DFT results

ordered Mg0.5Cd0.25Zn0.25Te (P-4m2) by PBEsol → volume per atom 32.2 Å3/atom
InTe (P-3m1) by r2SCAN+D3(BJ) → volume per atom 35.9 Å3/atom [expt.: InTe (Fm-3m): volume 29.22 Å³/atom (diffraction)]
Zr8FeNiCo2 (P422) by PBEsol → compression modulus 122 GPa
Ti3Zn2Ga (P4/mmm), +1.5% (001) biaxial strain by HSE06 → volume per atom 15.6 Å3/atom
BaSe (P63/mmc) by r2SCAN → ρ_calc 4.949 g/cm³, mean nearest-neighbour distance 3.315 Å, a 4.559 Å, lattice parameter c 8.064 Å, mean Se-site bond distance (CN = 6) 3.315 Å [expt.: BaSe (cubic, Fm-3m): density 5.02 g/cm³ (298 K)]
Ta2WTiC2 (Pm) by LDA (remark: doubtful: it includes the strain energy of another functional's geometry) → enthalpy of formation -0.56 eV atom⁻¹
Cs2ThBr2Cl3I (Fmm2) by r2SCAN → average high-frequency dielectric constant 2.844, long-wavelength index of refraction (isotropic average) 1.686
Rb2CdCl2Br2 (I4/mmm) by PBEsol (remark: without LO-TO splitting) → highest-frequency Γ mode without LO–TO splitting 239 cm^-1
NbMoSi (Fmmm) by PBEsol → compression modulus 228 GPa
BaScSiF (P4/nmm), +1.5% (100) biaxial strain by HISS → strain energy Es 3.195 meV per atom, average in-plane stress (tensile positive) 1.330 GPa
ordered Hf0.5Zr0.5Al2 (F-43m) by PBEsol → volume per atom 17.1 Å3/atom
TlSiP (R3m) by MACE-MPA-0 (machine-learned potential) → modulus of rigidity (Hill average) 19.61 GPa, E_Hill 53.08 GPa, c11 83.17 GPa, c12 42.73 GPa, c13 43.65 GPa, c33 124.7 GPa
zirconium monosilicide (Fm-3m) by WC → electronic DOS in a window of about ±0.2 eV centered on the Fermi energy 0.255 states/eV per atom, mean magnitude of the group velocity on the Fermi surface 4.372 10⁵ m/s
SrCaSe4 (P2/c) by PBEsol → enthalpy of formation -1.30 eV atom⁻¹
NiZnGe (P4/nmm) by r2SCAN → enthalpy of formation -0.16 eV atom⁻¹
α′-CoFe by mTASK → electronic DOS in a window of about ±0.2 eV centered on the Fermi energy 0.158 states/eV per atom, mean magnitude of the group velocity on the Fermi surface 11.75 10⁵ m/s, DOS spin polarization near EF 46.08 %, maximum local spin moment 3.152 Bohr magnetons [expt.: ordered moment 2.9 μB (for Fe)]